Computed values

FeNi4Al in C2/m, (100) surface, 11.4 Å film by DFT (PBEsol) => specific surface energy 2.61 J/m2
orthorhombic Ru$_{5}$Si$_{3}$ (ruthenium silicide) in Pbam, antimony replacing silicon (8-fold site), sublattice concentration 1/12 by rev-vdW-DF2 => N(E) within ~0.4 eV of E$_{F}$ 0.775 states/eV per atom
Ti9VSi6 in P312, neutral V interstitial, 32-atom cell by DFT (r2SCAN) => N(E) within ~0.4 eV of E$_{F}$ 0.657 states/eV per atom
cubic Mg$_{3}$CdS$_{4}$ (magnesium cadmium sulfide) in P-43m, tellurium replacing sulfur, sublattice concentration 1/16 by DFT (LDA) => substitution energy E$_{sub}$ 1.37 eV
LaCo2 in Fd-3m, Rh substituting for Co, 25% Rh by DFT (PBEsol) => maximum local spin moment 0.760 Bohr magnetons
Fe2Al in P-3m1, (0001) surface, 12.7 Å film by DFT (r2SCAN) => N(E) within ~0.2 eV of E$_{F}$ 0.591 states/eV per atom, DOS spin polarization near E$_{F}$ -34.38 %, maximum local spin moment 2.775 Bohr magnetons, orbital magnetic moment of the most magnetic element 0.045 Bohr magnetons
tetragonal Li$_{4}$OBr$_{2}$ in I4/mmm by hybrid DFT (HSE06) => length of lattice vector a 3.900 angstrom, c-axis lattice parameter 13.83 angstrom
monoclinic BiSAt in P2$_{1}$/m, neutral antisite sulfur on the astatine sublattice, 24-atom supercell by HSE06+D3(BJ) => calculated maximum gap around the Fermi energy 1.864 eV, calculated HOMO-LUMO gap 0.000 eV
rhombohedral Hf$_{6}$InN (hafnium indium nitride) in R-3 by PET-OMat-S (machine-learned potential) => mean atomic volume 19.9 Å³ per atom
rhombohedral Ti$_{3}$Cu$_{3}$S$_{8}$ (titanium copper sulfide) in R-3m, neutral copper vacancy defect (4-fold site), 28-atom supercell by DFT (PBEsol) => N(E) within ~0.4 eV of E$_{F}$ 0.382 states/eV per atom
hexagonal V$_{4}$C$_{2}$PS in P-6m2, (11-20) facet, film thickness 6.1 Å by DFT (PBEsol) => N(E) within ~0.2 eV of E$_{F}$ 0.935 states/eV per atom
In2Te in C2/m, (001) surface, 18.5 Å film by DFT (r2SCAN) => WF 4.25 eV
GeSe in R-3m by rVV10 => mean atomic volume 24.5 Å³ per atom [measured: GeSe (Pnma): volume = 22.91 Å³/atom (diffraction)]
orthorhombic Y$_{2}$NCl$_{3}$ in Pbcn, oxygen replacing chlorine (3-fold site), sublattice concentration 1/12 by hybrid DFT (HSE06) => calculated maximum gap around the Fermi energy 2.574 eV, calculated HOMO-LUMO gap 1.777 eV, total spin magnetic moment of the cell 1 Bohr magnetons, maximum local spin moment 0.774 Bohr magnetons
triclinic Zn$_{4}$HfSn$_{3}$O$_{12}$ (zinc hafnium tin oxide) in P-1 by DFT (PBEsol) => electron band mass 0.22 m_e
monoclinic Ti$_{6}$N$_{5}$ (titanium nitride) in C2/m by DFT (r2SCAN) => E$_{form}$ -1.86 eV per atom
monoclinic LaLu$_{5}$N$_{6}$ (lanthanum lutetium nitride) in C2/m by DFT (r2SCAN) => K$_{0}$ 172 GPa
Pd8AuIn2 in C2/m, (001) surface, 6.0 Å film by hybrid DFT (HSE06) => WF 4.41 eV
CsCuF3 in P4/mbm, (100) surface, 9.7 Å film by EV93 (remark: doubtful) => WF 5.11 eV
ScRuPtSn in I-4m2, (100) surface, 10.7 Å film by DFT (PBEsol) => N(E) within ~0.2 eV of E$_{F}$ 0.522 states/eV per atom
rhombohedral Zr$_{2}$Nb$_{2}$C$_{3}$ (zirconium niobium carbide) in R3m, neutral carbon interstitial, 28-atom cell, chemical potentials of the pure elements by DFT (PBEsol) => ΔE$_{f}$ -2.18 eV
cubic MgHfRhGa intermetallic in F-43m, neutral gallium vacancy defect, 32-atom cell, chemical potentials of the pure elements by r2SCAN+SOC (remark: doubtful: it includes the strain energy of another functional's geometry) => ΔE$_{f}$ 1.15 eV
tetragonal Pt$_{5}$Pd$_{3}$ intermetallic in P4/mmm, (110) facet, film thickness 3.9 Å by DFT (r2SCAN) => WF 5.57 eV
MoB (molybdenum boride), (100) film, thickness of about 8 Å, with substitution of the outermost Mo by Fe by hybrid DFT (HSE06) => N(E) within ~0.2 eV of E$_{F}$ 0.258 states/eV per atom, DOS spin polarization near E$_{F}$ -12.59 %, maximum local spin moment 2.803 Bohr magnetons